First-principles data

## ordered HfTa₀.₅Nb₀.₅C₂ in I4/mmm, No. 139
PBE results
remark: doubtful
energy relative to the P4/mmm ordering: 5.369 meV atom⁻¹

## AlInO₃ in R32, No. 155, on the lattice of InGaO3
HSEsol results
calculated energy gap: 3.35 eV

## ordered In₀.₄Al₀.₆Sb₀.₄As₀.₆ in R3m, No. 160
MACE-MPA-0 (machine-learned potential) results
remark: without LO-TO splitting
ω_max(Γ): 329 cm-1

## BiMnScTe₄, ultrathin sheet
RPBE results
net magnetic moment μ: 0.71 μB per atom

## As₂S₂Sc₂Zr in Pmmm, No. 47, +3% biaxial strain in the (010) plane
LDA results
atomic volume: 21.3 Å^3/atom

## NaCl-type HLi, -3% biaxial strain in the (111) plane, other dimensions held
PBEsol results
static relative permittivity: 13.0
measured: unstrained HLi (Fm-3m): static permittivity 13.2 (298 K, lithium-6 isotope)

## CoMnNiPd in P4mm, No. 99
vdW-DF-C09 results
average DOS within approximately ±0.2 eV of the Fermi level: 1.026 states/eV per atom
Fermi-surface average of vF: 2.463 10⁵ m/s
spin polarization P close to the Fermi level: -63.42 %
largest local spin magnetic moment μ_spin: 3.558 μ_B

## ZnSO4 in F-43m
PBE results
formation energy per atom: -1.37 eV/atom
measured: ZnSO4 (Pnma): formation enthalpy -983 kJ/mol (powder, standard thermochemical table)

## BaHf₂O₆Pb in P4/mmm, No. 123, -4.5% biaxial strain in the (001) plane
PBEsol results
remark: without LO-TO splitting
ω_max(Γ): 727 cm-1

## AsIMg₂ in R3m, No. 160
PBE results
B0: 16 GPa

## elpasolite F₆GaKRb₂
PBEsol results
atomic volume: 17.1 Å^3/atom

## CO₂ in P6₄22, No. 181
r²SCAN results
atomic volume: 8.0 Å^3/atom
measured: CO2 (Pa-3): volume 14.82 Å³/atom (150 K, diffraction)

## ordered CaZr₀.₅Hf₀.₅O₃ in P4/mmm, No. 123
HSEsol results
calculated energy gap: 4.91 eV

## ilmenite-type CoMnO₃, +1.5% uniaxial strain along [0001]
PBEsol results
atomic volume: 9.2 Å^3/atom

## GaBAsSb in P3m1
PBEsol results
average DOS within approximately ±0.2 eV of the Fermi level: 0.407 states/eV per atom
Fermi-surface average of vF: 8.336 10⁵ m/s

## IrPtSi₂ in Pmn2₁, No. 31
SevenNet-0 (machine-learned potential) results
Voigt–Reuss–Hill shear modulus: 33.87 GPa
VRH-averaged elastic modulus E: 95.07 GPa
polycrystalline Poisson's ratio ν (Hill average): 0.403
isotropic aggregate VP: 4.127 km s⁻¹
isotropic aggregate VS: 1.661 km s⁻¹
ΘD (elastic): 227.1 K